- KTlS [P3m1]: BEEF-vdW calculated band gap 1.60 eV
- Hg2Br3I [Pmm2]: HSE06+D3(BJ) calculated band gap 1.99 eV
- Sn3Pb2Si3 [Amm2], under 3 GPa pressure: HSE calculated band gap 0.00 eV
- ZnSF [C2]: HISS calculated band gap 4.10 eV
- KCd2InSe4 [I-42m]: PBEsol+D3(BJ) calculated band gap 0.54 eV
- NbPt2 [Immm], (001) in-plane biaxial strain of +0.8%: HSE calculated band gap 0.00 eV
- YTeBr [Pmmn], (001) in-plane biaxial strain of +1%: r2SCAN+rVV10 calculated band gap 1.67 eV
- AlB2-type niobium diboride: GGA-PBEsol calculated band gap 0.00 eV [measured: band gap 0 eV (a metal, no gap)]
- SrMg2As2 [I4/mmm]: HSE calculated band gap 1.00 eV
- InAl3Sb4 [P-43m], under 3 GPa pressure: GW (G0W0 from HSE06) calculated band gap 1.59 eV
- Rh4Bi4Se3S [R3], +0.8% uniaxial deformation along [11-20]: evGW0@PBEsol calculated band gap 0.64 eV
- MgHf2O5 [Cmcm]: HSE calculated band gap 6.51 eV
- Rb2CaCl2I2 [I4/mmm], under 6 GPa pressure: HSE calculated band gap 5.34 eV
- Mg6TaNbN6 [Amm2]: r²SCAN (remark: doubtful: so small a gap may close between the k-points) calculated band gap 0.05 eV
- perovskite potassium tantalum oxide: HSE calculated band gap 3.09 eV [measured: band gap 3.6 eV (powder, diffuse reflectance absorption spectroscopy)]
- Y3PSe2 [C2/m]: r²SCAN calculated band gap 0.00 eV
- Ba2Ag5BiS6 [C2/m]: HSE calculated band gap 2.05 eV
- RbNaZn2P2 [P4mm]: LDA calculated band gap 0.57 eV
- ZrTiTa2Mo6 [Amm2], (001) in-plane biaxial strain of -1.5%: GGA-PBEsol calculated band gap 0.00 eV
- ZrSnO4 [C2/m]: DD-RSH-CAM calculated band gap 6.74 eV
- Nb3VSn2 [Amm2], in the unit cell of HfNb3Sn2: r²SCAN calculated band gap 0.00 eV
- Ta2Hf2MoP5 [P-6m2], on the lattice of Ta2Nb2MoP5: HSE calculated band gap 0.00 eV
- Pt7Sn [Fm-3m]: r²SCAN calculated band gap 0.00 eV
- BaAg2VS4 [I222]: LDA calculated band gap 0.00 eV